DFT-PBE gives CaMg4Ta (P-6m2) (on the lattice of CaMg4Hf) a density of states within about 0.4 eV of the Fermi level of 0.827 states/eV per atom.

GFN1-xTB (tight binding) predicts that rhombohedral CSi3 (R3m, #160) has a volume of 16.2 Å³ per atom.

DFT-PBE predicts that RbInS2 (I-42d) (at 4.5 GPa) has a hole mass (harmonic mean over directions) of 0.598 m_e.

DFT-r2SCAN gives monoclinic Mg3Zn2CdO6 (Pm, #6) (uniaxial strain ε = -0.8% along [010]) a lattice constant a of 5.699 Å, a lattice constant b of 3.249 Å, a lattice constant c of 8.099 Å, a density of 4.563 g/cm³, a mean distance to the nearest neighbour of 1.983 Å and a shortest distance from Mg to its first shell of neighbours of 1.946 Å.

DFT-r2SCAN predicts that tetragonal SnPbSi2Ge4 (I-4, #82) has a lattice constant a of 5.882 Å, a lattice constant c of 11.64 Å, a density of 5.547 g/cm³, a mean distance to the nearest neighbour of 2.477 Å, a shortest distance from Si to its first shell of neighbours of 2.408 Å and a longest distance from Si to its first shell of neighbours of 2.417 Å.

DFT-PBEsol predicts that tetragonal perovskite LiLaTi2O6 (remark: doubtful) has a hole mass (harmonic mean over directions) of 1.221 m_e.

DFT-r2SCAN predicts that CrFeCoNi (Pmm2) (remark: doubtful) has a net moment of 0.65 μB per atom. In experiments on Fe0.25Co0.25Ni0.25Cr0.25 (alloy, Fm-3m), the saturation moment per atom is 0.24 μB (5 K, SQUID magnetometry).

r²SCAN+rVV10 gives Al4P3As (Amm2) a mean electron mass of 0.30 electron masses.

PET-OMat-S (machine-learned potential) gives orthorhombic ordered Ge0.5Si0.5O2 (C2221, #20) (uniaxial strain ε = +1% along [001]) a volume of 15.5 Å³ per atom.

DFT-PBE predicts that cubic Ba3WS6 (Fm-3m, #225) has a volume of 29.3 Å³ per atom.

r²SCAN+rVV10 predicts that trigonal ordered WSe1.25Te0.75 (P3m1, #156) (uniaxial strain ε = -1% along [1-100]) has a hole mass (harmonic mean over directions) of 0.997 m_e.

DFT-PBE predicts that hexagonal In (P63/mmc, #194) has a volume of 27.6 Å³ per atom. Experimentally, In (I4/mmm) has a volume of 26.02 Å³/atom (diffraction).

DFT-r2SCAN gives trigonal PbSiCl6 (P312, #149) (strained +1.5% in shear between [11-20] and [0001]) (remark: doubtful) a hole mass (harmonic mean over directions) of 2.788 m_e.

DFT-PBE predicts that tetragonal In3N2As (I-4m2, #119) has an elastic constant C33 of 100.7 GPa, an elastic constant C44 of 36.73 GPa, a Poisson's ratio (Hill average) of 0.355, a Vickers hardness (empirical estimate) of 4.178 GPa, a longitudinal speed of sound in a polycrystal of 4.445 km/s and a transverse speed of sound in a polycrystal of 2.108 km/s.

DFT-PBE predicts that rhombohedral KYF4 (R-3m, #166) has a lowest optical phonon at the zone centre (negative if imaginary) of 87.05 cm⁻¹.

DFT-PBEsol predicts that Lu2Sc2Si3 (P-6m2) (at 2 GPa) has a volume of 23.8 Å³ per atom.